Simulation summary

Compound, Symmetry, System, Functional, Remark, Result, lab value
GaAlN2, C222, "Ge substituting for Al, -0.5% (110) biaxial strain ({100} of the parent cubic lattice), 1 out of 8 replaced", GGA-PBE, -, cell length a 4.458 Å; unit-cell parameter b 4.545 Å; unit-cell parameter c 4.440 Å; average of the 4 shortest interatomic distances from the doping site 1.915 Å; change in cell volume per atom 0.950 %, -
MnP, -, "(100) film, about 8 Å thick", GGA-PBEsol, -, cell length a 3.074 Å; unit-cell parameter b 5.797 Å; ⟨d_NN⟩ 2.262 Å; distance between the outermost atomic planes 7.021 Å, -
Sb2AsPO10, C2, "Mo substituting for Sb, substituted fraction x = 1/4", GGA-PBE, -, cell length a 6.911 Å; unit-cell parameter b 8.446 Å; unit-cell parameter c 7.254 Å; average of the 6 shortest interatomic distances from the doping site 1.972 Å; change in cell volume per atom 1.047 %, -
WTiC2, -, "(11-20) film, about 8 Å thick ({110} on the underlying cubic axes)", GGA-PBEsol, -, cell length a 5.270 Å; unit-cell parameter b 5.294 Å; ⟨d_NN⟩ 2.077 Å; distance between the outermost atomic planes 6.180 Å, -
Ga3Al2AsSb4, Cm, -, GGA-PBEsol, -, cell length a 7.415 Å; unit-cell parameter b 4.281 Å; unit-cell parameter c 17.62 Å, -
Zn2SSe, Cm, -, GGA-PBE, -, cell length a 6.844 Å; unit-cell parameter b 3.954 Å; unit-cell parameter c 6.851 Å; mass density 4.592 g/cc; ⟨d_NN⟩ 2.389 Å; average bond length from Zn to its 4 closest atoms 2.422 Å, -
InGa2Al2N5, R3m, "O substituting for N (next to 3 Al and 1 Ga), 20% O doping", r²SCAN, -, cell length a 3.185 Å; unit-cell parameter c 44.38 Å; change in cell volume per atom 10.00 %, -
HfTiPtSe6, P3m1, -, PBE+D3(BJ), -, cell length a 3.659 Å; unit-cell parameter c 16.96 Å, -
RuNi2Si6, P-3m1, -, GGA-PBEsol, -, cell length a 3.853 Å; unit-cell parameter c 9.522 Å; mass density 5.250 g/cc; ⟨d_NN⟩ 2.346 Å; minimum interatomic distance 2.314 Å, -
YSi2NbO8, I-4m2, "Ga substituting for Si (site 1 of 2), 12.5% Ga doping", GGA-PBE, -, cell length a 6.765 Å; unit-cell parameter c 6.041 Å; average of the 4 shortest interatomic distances from the doping site 1.829 Å; change in cell volume per atom 1.830 %, -
WSiC2, R3m, "P substituting for C (3-fold site), 25% P doping", GGA-PBE, -, cell length a 3.176 Å; unit-cell parameter c 18.00 Å; average of the 3 shortest interatomic distances from the doping site 2.204 Å; change in cell volume per atom 11.27 %, -
WVO4, Cmmm, -, GGA-PBE, -, cell length a 6.640 Å; unit-cell parameter b 6.848 Å; unit-cell parameter c 2.857 Å; mass density 7.638 g/cc; ⟨d_NN⟩ 1.965 Å; minimum interatomic distance 1.943 Å, -
Li2Pd4ZnSn, R-3m, -, GGA-PBEsol, -, cell length a 4.315 Å; unit-cell parameter c 21.18 Å, -
TiVS4, P-3m1, "(0001) biaxial strain, ε_∥ = -2.4%", PBE+D3(BJ), -, cell length a 3.181 Å; unit-cell parameter c 11.22 Å, -
CuBiTeSe, Pmc21, -, GGA-PBE, -, cell length a 4.250 Å; unit-cell parameter b 4.369 Å; unit-cell parameter c 12.63 Å; mass density 6.784 g/cc; ⟨d_NN⟩ 2.544 Å; minimum interatomic distance 2.432 Å, -
tetragonal TlInTe2, I4/mcm, -, GGA-PBE, -, cell length a 8.702 Å; unit-cell parameter c 7.306 Å, a = 8.494 Å
In4P3As, Amm2, -, GGA-PBEsol, -, cell length a 4.196 Å; unit-cell parameter b 8.390 Å; unit-cell parameter c 11.85 Å, -
WZ aluminum arsenide, -, "Sn substituting for Al, substituted fraction x = 1/24", GGA-PBEsol, -, cell length a 4.020 Å; unit-cell parameter c 6.603 Å; average of the 4 shortest interatomic distances from the doping site 2.669 Å; change in cell volume per atom 1.194 %, -
InGaPAs, Cm, -, GGA-PBE, -, cell length a 13.72 Å; unit-cell parameter b 4.125 Å; unit-cell parameter c 7.165 Å; mass density 4.830 g/cc; ⟨d_NN⟩ 2.469 Å; angle between the a and c axes of the conventional cell 99.89 °, -
TaWSe2Te2, P3m1, "Br substituting for Se (next to 3 Ta), doped at 1 in 8, biaxially strained by +2% in the (0001) plane", rev-vdW-DF2, -, cell length a 3.557 Å; unit-cell parameter c 13.48 Å; average of the 3 shortest interatomic distances from the doping site 2.760 Å; change in cell volume per atom 0.275 %, -
Nb2CN, Pm, "Ta substituting for Nb (site 5 of 8), substituted fraction x = 1/16", r²SCAN, "doubtful: the cells may differ in a second way, such as a distortion that only some of them made, so their differences needn't come from the stated change", cell length a 6.314 Å; unit-cell parameter b 3.144 Å; unit-cell parameter c 8.901 Å; average of the 6 shortest interatomic distances from the doping site 2.206 Å, -
RhPtO4, Pmmm, -, GGA-PBE, -, cell length a 3.167 Å; unit-cell parameter b 6.438 Å; unit-cell parameter c 6.451 Å; mass density 9.139 g/cc; ⟨d_NN⟩ 1.986 Å; average bond length from Rh to its 6 closest atoms 1.999 Å, -
boron arsenide, P-6m2, -, rev-vdW-DF2, -, cell length a 3.388 Å; unit-cell parameter c 7.374 Å, -
RbKGeF6, P3m1, -, GGA-PBE, -, cell length a 5.865 Å; unit-cell parameter c 4.931 Å; mass density 3.518 g/cc; ⟨d_NN⟩ 2.088 Å; minimum interatomic distance 1.837 Å, -
CdPdO2, Pmna, -, GGA-PBE, -, cell length a 5.553 Å; unit-cell parameter b 4.524 Å; unit-cell parameter c 4.639 Å; mass density 7.149 g/cc; ⟨d_NN⟩ 2.092 Å; minimum interatomic distance 2.044 Å, -
TiMoNi4, F-43m, -, GGA-PBEsol, -, cell length a 6.596 Å, -
Pb3S2Se, P-3m1, -, GGA-PBEsol, -, cell length a 4.215 Å; unit-cell parameter c 20.67 Å, -
WMo6, C2/m, -, GGA-PBE, -, cell length a 18.19 Å; unit-cell parameter b 4.474 Å; unit-cell parameter c 2.742 Å; mass density 11.37 g/cc; ⟨d_NN⟩ 2.738 Å; angle between the a and c axes of the conventional cell 95.80 °, -
TaNb2P3, P-6m2, "V substituting for Nb, 1 in 8", GGA-PBE, -, cell length a 3.315 Å; unit-cell parameter c 9.969 Å; average of the 6 shortest interatomic distances from the doping site 2.481 Å; change in cell volume per atom -1.231 %, -
rock-salt rubidium fluoride, Fm-3m, -, GGA-PBEsol, -, cell length a 5.609 Å; mass density 3.932 g/cc; ⟨d_NN⟩ 2.804 Å; average bond length from F to its 6 closest atoms 2.804 Å, "a = 5.652 Å (fcc, 298 K), density = 3.86 g/cm³ (halite type)"
GeSi5N8, Pm, -, GGA-PBEsol, -, cell length a 7.680 Å; unit-cell parameter b 2.939 Å; unit-cell parameter c 7.703 Å, -
GeSe, -, "sheet, under -1% of biaxial strain in its plane", GGA-PBE, -, cell length a 3.625 Å; distance between the outermost atomic planes 1.461 Å, -